| Compound | Symmetry | System | Functional | Remark | Result | expt. |
|---|---|---|---|---|---|---|
| BaNiO2 | Pnma | (110) surface, no spin | r2SCAN+rVV10 | - | ionization energy 1.5 eV | - |
| Bi2C3N6 | R-3c | - | DFT-HSE06 | - | calculated bandgap energy 2.9 eV | - |
| Co5Ni3Te16 | P2/m | - | DFT-r2SCAN | the magnetic order is undecided | max. atomic moment 0.52 Bohr magnetons; magnetic polarization J 0.03 T; magnitude of the spin polarization at the Fermi level 5 %; energy by which FM order is favored over the best competing order 3.3 meV per magnetic atom | - |
| GaZnNi8Mg18Sb8Te12 | Pm | - | r2SCAN+rVV10 | - | net spin moment 0.0 μB/atom | - |
| Be2Ni5Ta | P4/nmm | - | DFT-r2SCAN | - | bulk modulus B_0 222 GPa | - |
| AlAs | Pbam | - | DFT-r2SCAN | - | atomic volume 23 A^3/atom | AlAs (F-43m): volume 22.67 Å³/atom (diffraction) |
| InAl3O6 | Pna21 | - | DFT-HSE06 | - | calculated bandgap energy 5.2 eV | - |
| Ni12GaTe20Cl3 | C2/m | (001) surface, no spin | r2SCAN+rVV10 | - | electron work function 6.2 eV | - |